First-principles data

When SrHgO2 [R-3m, no. 166] is calculated with hybrid DFT (HSE06), the ion-clamped dielectric constant is 3.30, the lowest optical phonon frequency at Γ is 94 cm-1 and the ω_max(Γ) with LO–TO splitting is 732 cm-1.

We ran DFT (r2SCAN) on Rb2PdSe2 [Immm, no. 71] and found that its r2SCAN electronic dielectric constant is 5.71.

In the lab, NaAlI4 (Pnma) shows a volume of 41.29 Å³/atom (diffraction). We ran r2SCAN+rVV10 on NaAlI4 [I-4, no. 82] and found that its atomic volume is 43.5 Å^3/atom.

When LaScSe3 [Cmcm, no. 63] is calculated with r2SCAN+D4, the ω_max(Γ) without LO-TO splitting is 276 cm-1, the position of the strongest Raman peak is 164 cm-1 and the strongest-peak-to-total Raman area ratio A_peak/A_total is 61 %.

When NdZnAsO [P4/nmm, no. 129] is calculated with DFT (r2SCAN), the (S²σ)_max for electron doping along the highest-PF axis (CRTA, τ = 10 fs, T = 600 K) is 21.9 μW/(cm K²), the maximum p-type power factor along the best axis at 600 K (τ = 10 fs) is 51.2 μW/(cm K²), the transport effective mass of electrons for n = 10²⁰ cm⁻³ at 600 K is 0.35 mₑ, the p-type conductivity mass at 600 K and a doping level of 10²⁰ cm⁻³ is 0.62 mₑ, the n-type Fermi surface complexity factor N_v*K* at 10²⁰ cm⁻³ and 600 K is 1.6 and the p-type Fermi surface complexity factor N_v*K* at 10²⁰ cm⁻³ and 600 K is 3.4.

When LaIrC2 [Amm2, no. 38] is calculated with DFT (r2SCAN), the atomic volume is 15.2 Å^3/atom.

In the lab, TlAsS2 (lorandite, P21/c) shows a density of 5.53 g/cm³ (calculated from cell, X-ray). When TlAsS2 [R-3, no. 148] is calculated with r2SCAN+rVV10, the crystal density is 5.29 g/cm^3, the energy above the convex hull of competing phases is 42 meV atom⁻¹ and the cohesive energy per atom is 3.18 eV/atom.

When RbF3 [R-3m, no. 166] is calculated with r2SCAN, of the electrons alone, at long wavelengths, the RI is 1.608 and the Δn is 0.623.

When Mg9AgSi5 [I-4, no. 82] is calculated with anisotropic Eliashberg theory in r2SCAN, the superconducting transition temperature from anisotropic Eliashberg theory with the r2SCAN functional is 0.0 K.

When LaOsH6 [P-1, no. 2] is calculated with DFT (r2SCAN), the magnetic moment per atom is 0.00 μB/atom.

Experimentally, Y2MoO3(SeO3)3 (P-1) has a volume of 13.04 Å³/atom (298 K, diffraction). We ran DFT (r2SCAN) on Y2MoO3(SeO3)3 [P-1, no. 2] and found that its atomic volume is 13.2 Å^3/atom.

We ran r2SCAN+rVV10 on BaMgTe2 [Pmc2_1, no. 26] and found that its atomic volume is 42.4 Å^3/atom.